DFT results

Formula; Space group; Case; Theory; Remark; Result; observed
NiSi; P63/mmc; -; DFT-PBEsol; -; "D(E) averaged from about 0.2 eV below to about 0.2 eV above E_F 0.444 states/eV per atom; mean Fermi speed 6.932 10⁵ m/s"; -
MoSiC2; P3m1; -; DFT-PBE; -; D(E) averaged from about 0.2 eV below to about 0.2 eV above E_F 0.436 states/eV per atom; -
In2HfTaSi2; P-3m1; -; PW91; -; D(E) averaged from about 0.2 eV below to about 0.2 eV above E_F 0.471 states/eV per atom; -
bct Sn; I4/mmm; -; DFT-PBEsol; -; "D(E) averaged from about 0.2 eV below to about 0.2 eV above E_F 0.522 states/eV per atom; mean Fermi speed 15.51 10⁵ m/s; isotropic shear modulus μ (Hill approximation) 7.57 GPa; aggregate Young's modulus Y (VRH) 21.64 GPa; stiffness matrix element C11 66.39 GPa; stiffness matrix element C12 51.86 GPa"; Sn (β, I41/amd): shear modulus = 18.4 GPa (293 K), Young's modulus = 49.9 GPa (293 K)
MnCu3; Cmmm; -; DFT-PBEsol; not the ground state; "D(E) averaged from about 0.2 eV below to about 0.2 eV above E_F 0.469 states/eV per atom; mean Fermi speed 4.316 10⁵ m/s; electron spin polarization in an energy window around E_F -29.93 %; maximum spin magnetic moment on a single atom 3.172 μB"; -
ZrVTa2Si2; Amm2; at 6 gigapascals; DFT (LDA); -; D(E) averaged from about 0.2 eV below to about 0.2 eV above E_F 0.693 states/eV per atom; -
V2CGe; P63/mmc; -; rSCAN; -; D(E) averaged from about 0.2 eV below to about 0.2 eV above E_F 0.607 states/eV per atom; -
TaRu2N3; P-6m2; -; RPBE; -; D(E) averaged from about 0.2 eV below to about 0.2 eV above E_F 0.983 states/eV per atom; -
fcc Ir; Fm-3m; at 1.5 GPa; DFT-PBEsol; -; "D(E) averaged from about 0.2 eV below to about 0.2 eV above E_F 0.956 states/eV per atom; mean Fermi speed 7.614 10⁵ m/s; direction-averaged Drude plasma frequency 10.44 eV; orientation-averaged ρλ product 3.741 10⁻¹⁶ Ω m²"; Ir (Fm-3m): product of resistivity and mean free path = 3.8 10⁻¹⁶ Ω m² (film, 295 K, by Fuchs' model, Fuchs-Sondheimer fit of resistivity against thickness)
Ti2Si2MoC5; R3m; -; DFT-PBE; -; D(E) averaged from about 0.2 eV below to about 0.2 eV above E_F 0.356 states/eV per atom; -
GaH2F; P4/mmm; -; DFT-PBE; -; "D(E) averaged from about 0.2 eV below to about 0.2 eV above E_F 0.062 states/eV per atom; isotropic shear modulus μ (Hill approximation) 41.15 GPa; aggregate Young's modulus Y (VRH) 102.2 GPa; stiffness matrix element C11 139.6 GPa; stiffness matrix element C12 14.22 GPa; stiffness matrix element C13 10.07 GPa"; -
CoNiSn2; P-3m1; -; DFT (r2SCAN); -; "D(E) averaged from about 0.2 eV below to about 0.2 eV above E_F 0.568 states/eV per atom; mean Fermi speed 6.031 10⁵ m/s"; -
Cu2PbPAs; P4mm; -; DFT-PBE; -; D(E) averaged from about 0.2 eV below to about 0.2 eV above E_F 0.367 states/eV per atom; -
HgSiN2; P3m1; at 10 gigapascals; DFT (LDA); doubtful; D(E) averaged from about 0.2 eV below to about 0.2 eV above E_F 0.074 states/eV per atom; -
Cu3Ag3Sn2; Pm; in the unit cell of Au3Ag3Sn2; DFT-PBEsol; doubtful; D(E) averaged from about 0.2 eV below to about 0.2 eV above E_F 0.348 states/eV per atom; -
Ge2Si3C3Sn2; P3m1; -; DFT (r2SCAN); -; D(E) averaged from about 0.2 eV below to about 0.2 eV above E_F 0.140 states/eV per atom; -
RuRh; Cmmm; -; DFT-PBE; -; "D(E) averaged from about 0.2 eV below to about 0.2 eV above E_F 1.703 states/eV per atom; mean Fermi speed 3.982 10⁵ m/s"; -
PbMo3C2Ge2; Cmm2; -; DFT-PBE; -; D(E) averaged from about 0.2 eV below to about 0.2 eV above E_F 0.683 states/eV per atom; -
Sr2PbNbO6; P4mm; -; DFT-PBE; -; "D(E) averaged from about 0.2 eV below to about 0.2 eV above E_F 0.178 states/eV per atom; energy relative to the P4/mmm phase -38.17 meV per atom"; -
Sr2RuSnO6; P4/mmm; -; DFT-PBEsol; doubtful; "D(E) averaged from about 0.2 eV below to about 0.2 eV above E_F 0.392 states/eV per atom; electron spin polarization in an energy window around E_F 8.00 %; maximum spin magnetic moment on a single atom 0.965 μB"; -
orthorhombic NiGe; Pnma; -; DFT-PBEsol; -; D(E) averaged from about 0.2 eV below to about 0.2 eV above E_F 0.297 states/eV per atom; -
CuZr; Cmcm; -; DFT (LDA); -; "D(E) averaged from about 0.2 eV below to about 0.2 eV above E_F 0.896 states/eV per atom; E − E(CsCl-type) -27.94 meV per atom"; -
Fe7Ru; P-6m2; at 4 gigapascals; r²SCAN+rVV10; -; D(E) averaged from about 0.2 eV below to about 0.2 eV above E_F 1.041 states/eV per atom; -
TiZn2Ge; P4/mmm; -; DFT (r2SCAN); -; "D(E) averaged from about 0.2 eV below to about 0.2 eV above E_F 0.289 states/eV per atom; mean Fermi speed 6.594 10⁵ m/s"; -